compound & space group & system & functional & remark & result & experimental value \\
\hline
Hf₂WC₃ & I4/mmm, no. 139 & - & PBEsol & - & cell volume per atom 11 Å³ per atom & - \\
Na₂GeO₃ & Cmc2₁, no. 36 & +1.5% biaxial strain in the (001) plane & PET-OMat-S (machine-learned potential) & - & cell volume per atom 15 Å³ per atom & unstrained Na2GeO3 (Cmc21): volume = 13.78 Å³/atom (diffraction) \\
EuSrHfZrO₆ & F4̄3m, no. 216 & at 6 GPa & MACE-MPA-0+D3(BJ) (machine-learned potential) & - & cell volume per atom 14 Å³ per atom & - \\
Cu₇Ni & Fm3̄m, no. 225 & -0.8% biaxial strain in the (001) plane & GFN1-xTB (tight binding) & - & elastic strain energy 0.256 meV per atom; mean biaxial stress (tension positive) -0.472 GPa & - \\
cubic SrTiO₃ & - & -1% biaxial strain in the (001) plane & PBE & - & elastic strain energy 2.850 meV per atom; mean biaxial stress (tension positive) -3.771 GPa & - \\
ZrMoCo4 & F-43m & - & SevenNet-l3i5 (machine-learned potential) & - & formation energy per atom -0.2 eV/atom & - \\
Ti₅MoN₆ & C2/m, no. 12 & -1.2% uniaxial strain along [001] & GFN1-xTB (tight binding) & - & elastic strain energy 0.619 meV per atom; uniaxial stress σ (positive in tension) -1.987 GPa & - \\
K₂BiSbS₄ & C2/m, no. 12 & - & PET-OMat-S (machine-learned potential) & without LO-TO splitting & ω_max(Γ) 246 cm^-1 & - \\
Zn3STe2 & P3m1 & - & PBEsol & - & formation energy per atom -0.5 eV/atom & - \\
Ga₄C & P4̄3m, no. 215 & - & MACE-MPA-0 (machine-learned potential) & - & cell volume per atom 17 Å³ per atom & - \\
B-Ta₂O₅ & - & - & optB88-vdW & - & computed Eg 3.2 eV & Ta2O5 (phase not stated): band gap = 3.9 eV \\
CoF₂ & P4₂/mnm, no. 136 & -1.5% biaxial strain in the (001) plane & PET-OMat-S (machine-learned potential) & - & elastic strain energy 2.355 meV per atom; mean biaxial stress (tension positive) -2.105 GPa & - \\
Ti₂HfCN₂ & P3m1, no. 156 & +2.4% biaxial strain in the (0001) plane, other dimensions held & PBE & - & density of states within about 0.2 eV of the Fermi energy 0.363 states/eV per atom & - \\
Cd₄HgZnS₆ & Cm, no. 8 & - & GLLB-SC & - & computed smallest direct gap 1.826 eV & - \\
Ba2SeS & P4/mmm & +1.2% biaxial strain in the (001) plane & MACE-MPA-0+D3(BJ) (machine-learned potential) & without LO-TO splitting & ω_max(Γ) 154 cm^-1 & - \\
rhombohedral Sb & R3̄m, no. 166 & -1% uniaxial strain along [11-20] & PBEsol+SOC & - & computed Eg 0.0 eV & unstrained Sb (amorphous): band gap = 0.1 eV \\
WCoSi₄ & P4/mmm, no. 123 & - & PBEsol & - & density of states within about 0.2 eV of the Fermi energy 0.279 states/eV per atom & - \\
BaNb₃O₆ & R3m, no. 160 & +0.5% uniaxial strain along [0001] & PBE & - & density of states within about 0.2 eV of the Fermi energy 0.340 states/eV per atom & - \\
ScInAlN3 & P3m1 & - & PBE & - & hole effective mass mh* harmonically averaged over directions 0.707 m_0 & - \\
ScAlO₃ & I4/mcm, no. 140 & at 6 GPa & rigid-ion Morse (force field) & - & cell volume per atom 10 Å³ per atom & ScAlO3 (Pnma) at ambient pressure: volume = 9.30 Å³/atom (diffraction) \\
HfSi₃C₄ & P3m1, no. 156 & - & GFN1-xTB (tight binding) & - & incompressibility 163 GPa & - \\
Ni-diopside (CaNiSi₂O₆) & - & - & HSE06 & - & computed Eg 5.7 eV & - \\
Ti₆CN₅ & C2/m, no. 12 & +1% biaxial strain in the (100) plane & r²SCAN & - & cell parameter a 5.192 Å; lattice parameter b 9.116 Å; lattice constant c 5.265 Å; density 5.230 g/cc; nearest-neighbor distance averaged over all atoms 2.111 Å; shortest N–X distance (X in the first shell) 2.123 Å & - \\
LiNiP₂O₇ & C2, no. 5 & +0.8% biaxial strain in the (100) plane & r²SCAN & - & longest Ni–X distance (X = first-shell neighbor) 2.120 Å; out-of-plane strain normal to (100) -0.506 % & - \\